Calculated properties

Formula; Symmetry; Case; measured; Functional; Remark; Result
Cu2GaAlO4; P-3m1, no. 164; -; CuAl0.5Ga0.5O2 (alloy, R-3m): band gap = 2.84 eV (optical absorption); PBE+U; -; calculated band gap 1.9 eV
ordered WGe0.25Si1.75; Pm, no. 6; -; -; GGA-PBE; -; "lattice constant a 4.574 Å; lattice constant b 4.590 Å; lattice constant c 7.942 Å; density 10.00 g/cm³; mean distance to the nearest neighbour 2.608 Å; β of the conventional cell 90.20 °"
NbP; I41md, no. 109; +3% isotropic strain within the (110) plane; "unstrained NbP (I41md): a = 3.331, c = 11.365 Å; unstrained NbP (tetragonal, I41md): density = 6.5 g/cm³ (298 K)"; GGA-PBE; -; "lattice constant a 3.373 Å; lattice constant c 11.78 Å; density 6.146 g/cm³; mean distance to the nearest neighbour 2.536 Å; shortest distance from P to its first shell of neighbours 2.536 Å; longest distance from P to its first shell of neighbours 2.628 Å"
zinc-blende GeC; F-43m; -; -; PBE+D3(BJ); -; volume 12 Å³ per atom
TlLiTi4O8; F-43m, no. 216; -; -; r²SCAN; -; net moment 0.1 μB per atom
WMo3S5Se3; Pm; +2.25% shear strain between [010] and [001]; -; PET-OMat-S+D3(BJ) (machine-learned potential); -; lowest optical phonon at the zone centre (negative if imaginary) 25.18 cm⁻¹
ordered NbAs0.75P0.25; P1, no. 1; P1 atomic arrangement with 50% mixed pairs; -; r²SCAN; -; calculated band gap 0.0 eV
Nb3Al3C5; P63/mmc, no. 194; -; -; PET-MAD-S 1.6 (machine-learned potential); -; lowest optical phonon at the zone centre (negative if imaginary) 49.97 cm⁻¹
NbTiS4; P-6m2; -; -; rVV10; -; calculated band gap 0.0 eV
In2GaAlAs4; Cm, no. 8; at the lattice parameters of In2GaAlSb4; -; revTPSS; -; calculated band gap 0.0 eV
InAl2N3; Cmc21, no. 36; -; -; r²SCAN; -; longest distance from N to its first shell of neighbours 1.900 Å
TaRuN2; P-6; at 6 GPa; -; GGA-PBE; -; change in volume -1.953 %
zincblende GaN; F-43m, no. 216; -; GaN (wurtzite, P63mc): bulk modulus = 210 GPa (Brillouin scattering); LAK; -; bulk modulus 171 GPa
In2GaAlS6; P-6m2, no. 187; -; -; GGA-PBEsol; -; hole mass (harmonic mean over directions) 0.798 m_e
HfVN2; P-6m2, no. 187; +1.2% isotropic strain within the (0001) plane; -; r²SCAN; -; calculated band gap 0.0 eV
columbite CaNb2O6; -; -0.75% isotropic strain within the (001) plane; -; LDA; doubtful; mean electron mass 3.66 electron masses
TiMoCoPt; F-43m; -; -; PET-OMat-S (machine-learned potential); not the ground state; energy of formation -0.3 eV per atom
SrCd3F8; Pm-3m, no. 221; -; -; GGA-PBEsol; -; "lowest optical phonon at the zone centre (negative if imaginary) 50.61 cm⁻¹; mean electronic relative permittivity 2.706; long-wavelength refractive index (mean over directions) 1.645; birefringence (extraordinary less ordinary index) 0.000"
B1 BaTe; -; -3% [111] uniaxial strain; -; GW (G0W0 from PBE); -; calculated band gap 2.4 eV
Li3VNi3O8; R-3m, no. 166; -; -; r2SCAN+rVV10; -; "density of states within about 0.4 eV of the Fermi level 0.352 states/eV per atom; spin polarisation near the Fermi level 98.34 %; largest spin moment on one atom 1.147 μB"
BaSnS3; P63/mmc, no. 194; -; -; revPBE; -; mean electron mass 0.73 electron masses
TiSi3O8; P2/m, no. 10; -; -; PW91; -; mean electron mass 1.11 electron masses
ordered GeS0.25Se0.75; Pm, no. 6; -3% isotropic strain within the (001) plane; -; LDA; -; volume 20 Å³ per atom
AsGa2AlN4; P-4m2; at 9 GPa; -; GGA-PBEsol; -; "lattice constant a 3.155 Å; lattice constant c 9.263 Å; density 5.356 g/cm³; mean distance to the nearest neighbour 1.928 Å; shortest distance from As to its first shell of neighbours 2.115 Å; longest distance from As to its first shell of neighbours 2.115 Å"
alpha-MoSi2; I4/mmm; at 6 GPa; -; GGA-PBEsol; -; calculated band gap 0.0 eV
Na4TiSiF12; R-3m, no. 166; -; -; GGA-PBEsol; doubtful; hole mass (harmonic mean over directions) 3.349 m_e
HfMoCSi; R3m; -; -; PET-MAD-S 1.6 (machine-learned potential); -; bulk modulus 194 GPa
NaAgPdH4; P4/nmm, no. 129; -; -; SevenNet-l3i5 (machine-learned potential); -; volume 12 Å³ per atom
Cu2ZnSnO4; P-3m1; +2.25% biaxial strain in the (0001) plane, other dimensions held; -; GGA-PBEsol; doubtful; net moment 0.1 μB per atom
Ga3AlN2As2; P3m1, no. 156; under an applied pressure of 5 GPa; -; GGA-PBE; -; "lattice constant a 3.554 Å; lattice constant c 11.97 Å; density 5.248 g/cm³; mean distance to the nearest neighbour 2.069 Å; shortest distance from N to its first shell of neighbours 1.875 Å; longest distance from N to its first shell of neighbours 2.115 Å"
InAl3P4; R3m; +0.75% biaxial strain in the (10-10) plane; -; WC; doubtful; mean electron mass 0.34 electron masses
AgCu2Al6; P2/m, no. 10; -; -; MS2; -; density of states within about 0.2 eV of the Fermi level 0.261 states/eV per atom